Computed values

With r2SCAN, we obtain for tetragonal Zr-In-Sn compound ZrInSn [I41/amd] an atomic volume of 23 Å³/atom.

Calculations on cubic Y-Co-Ga compound Y12Co6Ga [Im-3] with r2SCAN yield an atomic volume of 24 Å³/atom.

Calculations on Li2BaTe2 [Pnma] with r2SCAN yield an atomic volume of 29 Å³/atom.

With r2SCAN, we obtain for monoclinic yttrium hafnium nitride (Y2Hf2N3) [C2/m] an atomic volume of 15 Å³/atom.

Calculations on NiAs-type manganese antimonide with r2SCAN yield an atomic volume of 22 Å³/atom. When MnSb (P63/mmc) is measured, the volume is 21.42 Å³/atom (diffraction).

With r2SCAN+rVV10, we obtain for tetragonal actinium bismuth selenide (AcBiSe) [P4/nmm] an atomic volume of 32 Å³/atom.

Calculations on orthorhombic dysprosium iron carbide (DyFeC2) [Amm2] with r2SCAN yield an atomic volume of 12 Å³/atom.

With r2SCAN+rVV10, we obtain for monoclinic silver tin fluoride (Ag2SnF7) [C2/c] an atomic volume of 13 Å³/atom.

With r2SCAN, we obtain for CaAl2O4 [P21/c] an atomic volume of 12 Å³/atom. Experimentally, it has a volume of 12.73 Å³/atom (diffraction).

With r2SCAN, we obtain for pseudocubic Si3P4 [P-43m] an atomic volume of 19 Å³/atom.

Calculations on monoclinic copper cadmium aluminum selenide (CuCd2AlSe4) [Cm] with r2SCAN yield an atomic volume of 25 Å³/atom.

With r2SCAN, we obtain for hexagonal yttrium molybdenum boride (YMoB4) [P6/mmm] (spin polarization neglected) an atomic volume of 10 Å³/atom. Experimentally, YMoB4 (Pbam) has a volume of 10.51 Å³/atom (diffraction).

With r2SCAN+U+rVV10, we obtain for CoSeO3·H2O [P21/c] an atomic volume of 11 Å³/atom.

Calculations on orthorhombic sodium dysprosium titanium oxide (NaDyTi2O6) [Pmn21] with r2SCAN+U yield an atomic volume of 11 Å³/atom.

With r2SCAN, we obtain for tetragonal Y-Ag-Al compound YAg4Al2 [I4/mmm] an atomic volume of 18 Å³/atom.

With HSE06, we obtain for CuV5O12 [C2] an atomic volume of 14 Å³/atom.

Calculations on LiCaCrF6 [P-31c] with HSE06 yield an atomic volume of 12 Å³/atom.

Calculations on orthorhombic molybdenum oxide (Mo4O11) [Pmc21] with r2SCAN+U yield an atomic volume of 16 Å³/atom. When Mo4O11 (Pna21) is measured, the volume is 15.03 Å³/atom (diffraction).

With r2SCAN+rVV10, we obtain for trigonal barium magnesium antimonide (BaMg2Sb2) [P-3m1] an atomic volume of 32 Å³/atom. As measured, BaMg2Sb2 (P-3m1) has a volume of 31.92 Å³/atom (diffraction).

Calculations on antifluorite magnesium germanide [Fm-3m] with r2SCAN yield an atomic volume of 22 Å³/atom.

With r2SCAN, we obtain for orthorhombic samarium bismuth sulfide (SmBiS3) [Pnma] an atomic volume of 24 Å³/atom.

Calculations on hexagonal titanium zinc carbide (Ti3ZnC2) [P63/mmc] with r2SCAN yield an atomic volume of 13 Å³/atom.

Calculations on chalcopyrite cadmium silicon arsenide [I-42d] with r2SCAN+rVV10 yield an atomic volume of 24 Å³/atom.

With r2SCAN, we obtain for Zr2TaTe6 [P-31m] (no spin) an atomic volume of 31 Å³/atom.